Calculated properties

1. TbFe5Al7 (Imm2, #44): DFT (PBE) cell volume per atom 14.5 Å3/atom
2. TiMoNb3Ru5 (Pm, #6): DFT (PBE) E_form -0.25 eV atom⁻¹
3. AgSn (P-6m2, #187): PET-OMat-S (machine-learned potential) E_form 0.07 eV atom⁻¹
4. AgInTe2 (R3m): r2SCAN meta-GGA density of states N(E) averaged over approximately EF ± 0.2 eV 0.408 states/eV per atom, mean carrier speed at the Fermi energy 6.449 10⁵ m/s
5. SnZnSeTe, sheet: DFT-LDA (remark: doubtful) workfunction 5.11 eV
6. WVSe2Te2 (P-6m2, #187): DFT-LDA net magnetic moment μ 0.11 μB/atom
7. TaWS2Se2, two-dimensional structure: DFT (PBE) (remark: doubtful) workfunction 5.72 eV
8. NiAs-type MgTe: SevenNet-l3i5+D3(BJ) (machine-learned potential) cell volume per atom 25.5 Å3/atom [expt.: MgTe (P63mc): volume = 32.42 Å³/atom (diffraction)]
9. ordered Ta0.2Nb0.8P (C2/m, #12): r2SCAN meta-GGA calculated band-gap energy 0.00 eV
10. ordered CdSe0.5Te0.5 (P3m1, #156): PET-OMat-S (machine-learned potential) second-order elastic constant C44 11.84 GPa, ν (Hill average) 0.341, polycrystalline longitudinal sound velocity 3.241 km/s, polycrystalline transverse sound velocity 1.591 km/s, elastic-constant Debye temperature TD 165.7 K
11. ordered MgI1.25Br0.75, two-dimensional structure: DFT (PBE) length of lattice vector a 8.181 Å, lattice parameter b 14.11 Å, mean nearest-neighbour (NN) spacing 2.810 Å, thickness t measured between outermost atomic centres 3.471 Å, shortest Mg nearest-neighbour distance 2.716 Å, longest Mg–neighbour distance in the first coordination sphere 2.938 Å
12. Ga3PAs2 (Cc, #9): DFT (PBEsol) mass density 4.960 g/cm^3, mean nearest-neighbour (NN) spacing 2.388 Å, length of lattice vector a 6.838 Å, lattice parameter b 11.85 Å, c-axis lattice parameter 6.837 Å, conventional unit cell angle β 109.4 degrees
13. cubic perovskite PbSnO3 (Pm-3m, #221): r2SCAN meta-GGA (remark: doubtful) direction-averaged hole mass mh (harmonic mean) 1.430 m0
14. La2CoO4 (I4/mmm): SevenNet-l3i5 (machine-learned potential) B0 122 GPa
15. wurtzite ZnSe (P63mc): DFT (PBEsol) (remark: doubtful) static k value 10.0 [expt.: ZnSe (phase not stated): static permittivity = 9.1 (single crystal, low frequency, cubic)]
16. ordered In1.5Ga0.5O3 (R3, #146), +1.6% (10-10) biaxial strain: DFT (PBE) effective mass of electrons 0.16 m0
17. MgCu2O3 (P4mm, #99), at a pressure of 6 GPa: rev-vdW-DF2 cell volume per atom 10.5 Å3/atom [expt.: MgCu2O3 (Pmmn) at ambient pressure: volume = 9.94 Å³/atom (diffraction)]
18. PtNiSi2 (Pmc21): MACE-MPA-0 (machine-learned potential) cell volume per atom 13.7 Å3/atom
19. TaS2, two-dimensional structure: DFT (PBE) (remark: without LO-TO splitting) ω_max(Γ) 388 cm^-1
20. CoPt2Ni (Cmmm, #65): EAM (force field) (remark: not the ground state) cell volume per atom 12.8 Å3/atom
21. ordered In0.2Ga0.4Al0.4P (Imm2, #44): DFT (PBE) cell volume per atom 21.9 Å3/atom
22. Ca2Sb (I4/mmm): DFT (PBE) (remark: doubtful) arithmetic mean of the Voigt and Reuss shear moduli 25.56 GPa, Hill-averaged Young's modulus 61.58 GPa, second-order elastic constant C11 61.10 GPa, second-order elastic constant C12 16.24 GPa, second-order elastic constant C13 18.43 GPa, second-order elastic constant C33 89.52 GPa
23. double perovskite Ba2ZnWO6, uniaxial [110] strain of +1.2%: DFT (PBEsol) lowest Γ-point phonon frequency excluding acoustic modes (imaginary reported as negative) 92.20 cm^-1, mean clamped-ion dielectric constant 4.991, directionally averaged long-wavelength refractive index 2.234
24. rock-salt WC: r2SCAN+D3(BJ)-ATM+SOC cell volume per atom 10.3 Å3/atom [expt.: WC (P-6m2): volume = 10.38 Å³/atom (300 K, diffraction)]
25. InBNAs (R3m, #160), in the InBNP lattice: HSE06 hybrid DFT calculated lowest direct band-gap energy E_dir 0.374 eV
26. cubic perovskite BaNbO3 (Pm-3m): DFT (PBE) density of states N(E) averaged over approximately EF ± 0.2 eV 0.258 states/eV per atom, arithmetic mean of the Voigt and Reuss shear moduli 89.03 GPa, Hill-averaged Young's modulus 227.3 GPa, second-order elastic constant C11 312.8 GPa, second-order elastic constant C12 97.87 GPa, second-order elastic constant C44 78.50 GPa
27. marcasite FeTe2 (Pnnm): DFT (PBEsol) B0 111 GPa
28. AlBN2 (P3m1, #156), uniaxial [11-20] strain of -1%: PBEsol+D3(BJ) effective mass of electrons 0.49 m0
29. MgZn5O6 (Cm, #8): DFT (PBE) shortest Zn nearest-neighbour distance 2.000 Å, longest Zn–neighbour distance in the first coordination sphere 2.016 Å
30. CsTlPb2F6 (R3), +0.5% biaxial strain in the (0001) plane: DFT (PBE) cell volume per atom 22.6 Å3/atom
31. AgCu (P3m1, #156), -2.25% (11-20) biaxial strain: r2SCAN meta-GGA cell volume per atom 14.4 Å3/atom
32. Pt3Ni5Si8 (Cm, #8): PET-OMat-S (machine-learned potential) cell volume per atom 13.4 Å3/atom